HISS gives VCu in Pm-3m a mean density of states in a window of roughly ±0.2 eV centred on E_F of 0.265 states/eV per atom and a mean Fermi velocity ⟨v_F⟩ of 3.034 10⁵ m/s.
r²SCAN predicts that Al3V2 in C2/m (uniaxial [001] strain of -2%) has a mean density of states in a window of roughly ±0.2 eV centred on E_F of 0.351 states/eV per atom, an E_strain of 3.127 meV atom⁻¹ and a uniaxial stress (tension positive) of -3.419 GPa.
HSE03 gives BaN3Ti2 in Immm (with the lattice vectors of CaTi2N3) a mean density of states in a window of roughly ±0.2 eV centred on E_F of 0.235 states/eV per atom.
PBEsol gives Sr2MgCu in P4mm (on the lattice of Sr2MgAg) a mean density of states in a window of roughly ±0.2 eV centred on E_F of 0.578 states/eV per atom, an isotropically averaged Drude plasma energy of 3.726 eV, an ω_p (basal plane) of 3.643 eV, a free-carrier plasma energy in the c direction of 3.887 eV, a direction-averaged resistivity scaling figure of merit (ρ_0λ) of 20.09 10⁻¹⁶ Ω m² and a resistivity–mean free path product in the basal plane of 21.84 10⁻¹⁶ Ω m².
LDA (VWN) predicts that GeMo2Si3 in Pmm2 (with the lattice vectors of Ti2GeSi3) has a mean density of states in a window of roughly ±0.2 eV centred on E_F of 0.354 states/eV per atom.
Experimentally, CoRh2Sb (I4/mmm) has an ordered moment of 1.95 μB (single crystal, for Co, 25 K, XMCD sum rules). LDA gives tetragonal CoRh2Sb a mean density of states in a window of roughly ±0.2 eV centred on E_F of 0.801 states/eV per atom, a mean Fermi velocity ⟨v_F⟩ of 2.776 10⁵ m/s, a spin polarisation in the vicinity of the Fermi level of -47.62 % and a largest single-site spin moment (m_max) of 1.533 μB.
rev-vdW-DF2 gives A15 Nb3Si (+3% equibiaxial strain in (001), other strain components zero) a mean density of states in a window of roughly ±0.2 eV centred on E_F of 1.362 states/eV per atom.
SG4 gives Mg2La3Sn in Cmmm a mean density of states in a window of roughly ±0.2 eV centred on E_F of 0.937 states/eV per atom.
BLYP gives MnAu2Ga in Fm-3m (+1.2% uniaxial strain along [110]) a mean density of states in a window of roughly ±0.2 eV centred on E_F of 0.426 states/eV per atom, a mean Fermi velocity ⟨v_F⟩ of 7.643 10⁵ m/s, a spin polarisation in the vicinity of the Fermi level of -19.27 % and a largest single-site spin moment (m_max) of 3.981 μB.
WC predicts that NiPtSi in P3m1 has a mean density of states in a window of roughly ±0.2 eV centred on E_F of 0.381 states/eV per atom.
SOGGA predicts that hcp Cd (external pressure of 3 GPa) has a mean density of states in a window of roughly ±0.2 eV centred on E_F of 0.221 states/eV per atom, a mean Fermi velocity ⟨v_F⟩ of 13.82 10⁵ m/s, an isotropically averaged Drude plasma energy of 8.241 eV, an ω_p (basal plane) of 7.737 eV, a free-carrier plasma energy in the c direction of 9.164 eV and a direction-averaged resistivity scaling figure of merit (ρ_0λ) of 11.50 10⁻¹⁶ Ω m².
LAK predicts that ZrMoZn4 in F-43m (-0.5% biaxial strain in the (111) plane) has a mean density of states in a window of roughly ±0.2 eV centred on E_F of 0.388 states/eV per atom.
rVV10 predicts that TaAlB4 in P6/mmm has a mean density of states in a window of roughly ±0.2 eV centred on E_F of 0.131 states/eV per atom.
LAK predicts that As2Ge2HfZr in P4mm (remark: doubtful) has a mean density of states in a window of roughly ±0.2 eV centred on E_F of 0.344 states/eV per atom.
PBEsol predicts that As2In5N3 in R-3m has a mean density of states in a window of roughly ±0.2 eV centred on E_F of 0.277 states/eV per atom.
WC predicts that NiRu2W in P4/mmm (uniaxial [001] strain of -2%) has a mean density of states in a window of roughly ±0.2 eV centred on E_F of 0.586 states/eV per atom and a mean Fermi velocity ⟨v_F⟩ of 4.582 10⁵ m/s.
HSE06 gives Ti2RuB2 in P4/mbm a mean density of states in a window of roughly ±0.2 eV centred on E_F of 0.119 states/eV per atom.
r²SCAN gives Mg5In in R32 a mean density of states in a window of roughly ±0.2 eV centred on E_F of 0.405 states/eV per atom, an isotropically averaged Drude plasma energy of 6.447 eV, an ω_p (basal plane) of 6.206 eV, a free-carrier plasma energy in the c direction of 6.902 eV, a direction-averaged resistivity scaling figure of merit (ρ_0λ) of 12.13 10⁻¹⁶ Ω m² and a resistivity–mean free path product in the basal plane of 12.86 10⁻¹⁶ Ω m².
r²SCAN predicts that δ-Al3Ni2 has a mean density of states in a window of roughly ±0.2 eV centred on E_F of 0.234 states/eV per atom.
r2SCAN+rVV10 gives CSi5 in P3m1 ((0001)-plane biaxial strain: +1.6%) a mean density of states in a window of roughly ±0.2 eV centred on E_F of 0.046 states/eV per atom, an E_strain of 5.647 meV atom⁻¹ and a mean biaxial stress (tension positive) of 3.421 GPa.
HSEsol+SOC predicts that Al3NbTi2 in Cmmm has a mean density of states in a window of roughly ±0.2 eV centred on E_F of 0.472 states/eV per atom.
HSE06 predicts that AlW5 in Cmmm has a mean density of states in a window of roughly ±0.2 eV centred on E_F of 0.634 states/eV per atom.
r2SCAN+SOC gives RuTi3 in Immm a mean density of states in a window of roughly ±0.2 eV centred on E_F of 1.004 states/eV per atom.
optB86b-vdW gives CaFePtSi2 in I-4m2 a mean density of states in a window of roughly ±0.2 eV centred on E_F of 0.431 states/eV per atom.